First-principles data

- BaLaCoRuO<sub>6</sub> (I-4, no. 82): DFT-HSE06 (remark: doubtful) computed band gap 1.02 eV
- chalcopyrite CdGeAs2 (I-42d), -2.4% biaxial strain in the (100) plane: DFT-HSE06 computed band gap 0.55 eV; vs experimental value: unstrained CdGeAs2 (I-42d): band gap 0.53 eV (0 K)
- germanium(II) selenide (GeSe) (Pmma, no. 51), lattice fixed to that of GeS: r²SCAN+D3(BJ) computed band gap 0.00 eV; vs experimental value: unstrained GeSe (Pnma): band gap 1.08 eV (powder, optical reflectance)
- ordered Y<sub>2</sub>Si<sub>2.5</sub>Ge<sub>0.5</sub> (C2/m, no. 12), +1% strain along [001], no Poisson relaxation: DFT-PBEsol computed band gap 0.00 eV
- BaCaMn<sub>4</sub>Sb<sub>4</sub> (Pm, no. 6): DFT-r2SCAN (remark: doubtful: it relaxed to a cell whose proportions differ from the given one's by over 8%) computed band gap 0.00 eV
- Cu<sub>2</sub>ZnIn<sub>2</sub>Se<sub>5</sub> (Cm, no. 8), lattice fixed to that of Cu<sub>2</sub>CdIn<sub>2</sub>Se<sub>5</sub>: r²SCAN0 computed band gap 1.44 eV
- indium(II) sulfide (InS) (P6<sub>3</sub>/mmc, no. 194), at p = 2 GPa: r²SCAN+D3(BJ) computed band gap 1.35 eV; vs experimental value: InS (orthorhombic, Pnnm) at ambient pressure: band gap 2.11 eV (single crystal, 10 K, optical absorption)
- ordered MoS<sub>1.5</sub>Te<sub>0.5</sub>, two-dimensional structure: HSEsol computed band gap 2.08 eV
- LaZn<sub>2</sub>GaAl (Imm2, no. 44), (001)-plane biaxial strain: +0.5%: AM05 computed band gap 0.00 eV
- NaCuBrI (P3m1, no. 156), lattice fixed to that of AgCuBrI: GW (G0W0 from HSE06) computed band gap 3.47 eV
- Cu<sub>3</sub>VSe<sub>2</sub>Te<sub>2</sub> (Cmm2, no. 35), Cmm2 ordered phase: DFT-r2SCAN computed band gap 0.70 eV
- Ta<sub>5</sub>Al<sub>2</sub>C<sub>3</sub> (R-3m, no. 166), lattice fixed to that of Ta<sub>5</sub>Ga<sub>2</sub>C<sub>3</sub>: MS-PBEl computed band gap 0.00 eV
- Ag<sub>2</sub>Li<sub>2</sub>MoO<sub>4</sub> (C2/m, no. 12): HISS computed band gap 0.00 eV
- Br6 Rb2 U1 (Fm$\bar{3}$m): PBEsol+U (remark: doubtful) computed band gap 0.00 eV
- cubic Laves phase PuRh<sub>2</sub>: HSEsol computed band gap 0.00 eV; vs experimental value: band gap 0 eV (MgCu2 type, a metal, no gap)
- K3CeAs2S8 (P21/c): DFT-HSE06 computed band gap 2.53 eV